Pb3SSe2 in P-3m1, (11-20) surface, 8.7 Å film
functional: HSE06@PBE
calculated smallest valence-to-conduction band gap at the same k-point: 1.856 eV

rhombohedral calcium carbodiimide in No. 166, neutral Cu interstitial (Cu_{i}), 52 atoms per supercell
functional: PBE0
calculated maximum gap around the Fermi energy: 2.585 eV
calculated energy separation between the highest filled and lowest empty states: 1.685 eV
total magnetic moment per cell: 1 μB
maximum local spin moment: 0.038 μB

HfZrSe2Te2 in P2/m, S substituting for Te, 1 in 8
functional: LDA
remark: doubtful: it includes the strain energy of another functional's geometry
substitutional energy: -1.41 eV

tetragonal Ti2AgCu in No. 99
functional: PBEsol
ΔHf: -0.10 eV/atom

trigonal B4N3P(11-20) slab in No. 156, thickness t = 4.0 Å
functional: r²SCAN
electron affinity (EA): 4.69 eV

alpha-germanium(II) sulfide
functional: rev-vdW-DF2
mh* (harmonic average over directions): 0.444 mₑ
lab value: hole mass 2.44 m_e (orthorhombic layered, along c, 77 K, ARPES)

t-hafnium(IV) oxide, F substituting for O (FO), 6.25% F-doped, under -3% (001) epitaxial strain
functional: PBE
remark: doubtful: the moment doesn't fit the electron count, so bands are partly filled on this k-mesh
total magnetic moment per cell: 0.627 μB
maximum local spin moment: 0.046 μB

chalcopyrite copper indium disulfide(110) slab, thickness t = 7.9 Å
functional: revPBE
electron affinity (EA): 4.29 eV
lab value: CuInS2 (chalcopyrite, I-42d): electron affinity 4.04 eV

ε-dititanium nitride(001) slab, thickness t = 4.5 Å
functional: LDA
DOS within ~0.2 eV of EF: 1.060 states/eV per atom

monoclinic silicon(IV) oxide(010) slab in No. 9, thickness t = 13.2 Å
functional: PET-OMat-S (machine-learned potential)
surface formation energy: 1.75 J m⁻²
lab value: SiO2 (phase not stated): mean surface energy 0.307 J/m² (silica)

monoclinic Sc3InN4(010) slab in No. 12, thickness t = 6.4 Å
functional: MACE-MPA-0 (machine-learned potential)
surface formation energy: 2.04 J m⁻²

rhombohedral B2NP in No. 160
functional: LDA
remark: doubtful: the gap is so narrow that the bands may be crossed or inverted
calculated smallest valence-to-conduction band gap at the same k-point: 1.540 eV

FeTeS in P21/c, (001) surface, 8.9 Å film
functional: PBE
remark: doubtful
workfunction: 4.61 eV

orthorhombic Cd4S3Se in No. 25, Al substituting for Cd (AlCd) (next to 4 S), 1 out of 16
functional: r²SCAN
a-axis lattice constant: 4.194 Å
lattice parameter b: 8.400 Å
c-axis length: 5.919 Å
mean dopant–neighbour distance over the 4 closest atoms: 2.298 Å
relative change in volume per atom: -0.554 %

GaAl5N6 in P31m, Mg substituting for Al (site 1 of 2), 1 in 15
functional: PBE
total magnetic moment per cell: 0.925 μB
maximum local spin moment: 0.123 μB

hexagonal TaMoS2Se2 in No. 187, P substituting for S (PS), 1 out of 8
functional: LDA
DOS within ~0.4 eV of EF: 0.446 states/eV per atom

trigonal WSSe in No. 164, 2D form, N = 4 layers
functional: PBE
electron affinity (EA): 3.56 eV

orthorhombic In2Al5GaAs8 in No. 44
functional: PET-OMat-S (machine-learned potential)
vL (polycrystal): 4.988 km s⁻¹
polycrystalline shear wave velocity: 2.837 km s⁻¹
θD from the mean sound velocity: 321.1 K

orthorhombic BaCaLi2Zn2 in No. 38
functional: PBE
average volume per atom: 25.4 Å³/atom

orthorhombic CaCdZn2O4 in No. 38
functional: PBEsol
vL (polycrystal): 5.123 km s⁻¹
polycrystalline shear wave velocity: 1.925 km s⁻¹
θD from the mean sound velocity: 265.0 K

monoclinic In4GaAs2Sb3 in No. 8
functional: r²SCAN
a-axis lattice constant: 7.686 Å
lattice parameter b: 4.476 Å
c-axis length: 18.39 Å
mass per unit volume: 5.533 g/cm³
mean nearest-neighbor separation: 2.686 Å
mean In–neighbor distance (4 nearest neighbors): 2.741 Å

rhombohedral ZnSiSb2(11-20) slab in No. 160, thickness t = 8.6 Å
functional: PBE
surface formation energy: 0.39 J m⁻²

quartz-type germanium(IV) oxide
functional: rigid-ion Morse (force field)
incompressibility: 9 GPa
lab value: bulk modulus 30.5 GPa (quartz)

monoclinic HfTa2C3 in No. 10, Si substituting for C (SiC) (site 2 of 4), 16.7% Si doping
functional: r²SCAN
DOS within ~0.4 eV of EF: 0.275 states/eV per atom